First-principles data

| formula | space group | system | measured | method | remark | result |
|---|---|---|---|---|---|---|
| CaLiN | Pnma, no. 62 | +2% (001) biaxial strain, out-of-plane dimension fixed | - | GGA-PBEsol | - | lowest optical phonon frequency at Γ (imaginary shown as negative) 136.7 1/cm; ⟨ε_∞⟩ 5.992; direction-averaged n(0) 2.448 |
| Ga3SeS2 | C2/m | -0.8% biaxial strain in the (010) plane | - | DFT-LDA | - | computed lowest direct band-gap energy E_dir 1.065 eV |
| MoWO₆ | Pmm2, no. 25 | +2.4% (001) biaxial strain, out-of-plane dimension fixed | - | HSE06@PBE | - | computed E_g 1.73 eV |
| PdTa₂S₆ | - | 2D sheet, biaxial strain ε_∥ = +0.5% | - | GGA-PBEsol | - | density of electronic states g(E) within roughly 0.2 eV on either side of the Fermi level 0.161 states/eV per atom; total energy per atom referenced to zero strain 0.497 meV atom⁻¹; average in-plane stress σ_2D (+ tensile, − compressive) 0.555 N/m |
| NbWSe2Te2 | P-6m2 | -0.5% uniaxial strain along [11-20] | - | rev-vdW-DF2 | - | mean atomic volume 23.4 A^3/atom |
| L12 Cu₃Pd | - | - | volume 12.56 Å³/atom (diffraction) | MACE-MPA-0 (machine-learned potential) | - | mean atomic volume 12.9 A^3/atom |
| Al₂B₃N₅ | Cm, no. 8 | - | - | PET-OMat-S (machine-learned potential) | - | mean atomic volume 8.9 A^3/atom |
| CsCl-type ruthenium aluminide | - | - | - | GGA-PBEsol | without LO-TO splitting | maximum zone-center phonon frequency (no LO-TO splitting) 323 1/cm |